DFT-PBEsol run on CoNi2Ga3 (P4/mmm) finished: volume per atom = 12 A^3/atom
DFT-PBEsol run on Hf3Ti3CoSeS (P-6) finished: volume per atom = 16 A^3/atom
DFT-r2SCAN run on CuSiP2 (I-42d), -1.2% uniaxial strain along [100] finished: volume per atom = 18 A^3/atom
DFT-PBEsol run on CdB2GeO6 (R-3) finished: volume per atom = 10 A^3/atom
TPSS run on PbSn2Mg2Te5 (I4mm) finished: volume per atom = 31 A^3/atom
rev-vdW-DF2 run on ordered PtS1.5Te0.5 (C2/m) finished: volume per atom = 21 A^3/atom
OFR2 run on Y2Pt4MgGa (P-3m1) finished: volume per atom = 19 A^3/atom
rev-vdW-DF2 run on InGaAlTe3 (Cm), under biaxial strain of +0.8% in the (001) plane finished: volume per atom = 33 A^3/atom
DFT-HSE06 run on HfSn3S7Se (R3m), under biaxial strain of -1.6% in the (0001) plane finished: volume per atom = 23 A^3/atom
vdW-DF2 run on Sc2ZnSb4 (P-4m2), under biaxial strain of +1.6% in the (001) plane finished: volume per atom = 28 A^3/atom
AM05 run on Pt2Si3 (P63/mmc) finished: volume per atom = 16 A^3/atom
DFT-HSE06 run on BeCdHgSe3 (Cm) finished: volume per atom = 25 A^3/atom
DFT-r2SCAN run on HfZr2N (Immm), under biaxial strain of -1.5% in the (001) plane finished: volume per atom = 18 A^3/atom
PET-OMAD-S+D3(BJ) (machine-learned potential) run on C10H16O5 (P1), pressurized to 1 GPa finished: volume per atom = 7 A^3/atom; vs experimental value: C10H16O5 (P1) at ambient pressure: volume 8.60 Å³/atom (200 K, diffraction)
PET-MAD-S 1.6 (machine-learned potential) run on ordered Ta0.5Nb0.5C (Pm) finished: volume per atom = 11 A^3/atom
DFT-r2SCAN run on In4Pd6SnPb (C2/m), under biaxial strain of +1% in the (100) plane finished: volume per atom = 18 A^3/atom
DFT (LDA) run on copper zinc tin sulphide (Ama2) finished: volume per atom = 19 A^3/atom; vs experimental value: Cu2ZnSnS4 (I-4): volume 20.02 Å³/atom (293 K, diffraction)
MACE-MPA-0 (machine-learned potential) run on SrPb5Te6 (C2/m) finished: volume per atom = 36 A^3/atom
DFT-PBEsol run on HfTi2PdNi3P4 (Pm), pressurized to 6 GPa finished: volume per atom = 13 A^3/atom
MS2 run on MgZrTe2 (P6_3/mmc) finished: volume per atom = 25 A^3/atom
BEEF-vdW run on Pd2In3Bi (Fmm2) finished: volume per atom = 23 A^3/atom
PET-MAD-S 1.6 (machine-learned potential) run on cadmium monoxide (Fm-3m) finished: volume per atom = 13 A^3/atom; vs experimental value: volume 12.95 Å³/atom (diffraction)
DFT-PBEsol run on RuBiO3 (Pm-3m) finished: volume per atom = 12 A^3/atom
DFT-r2SCAN run on RhNiCuAl (Pmmm) finished: volume per atom = 12 A^3/atom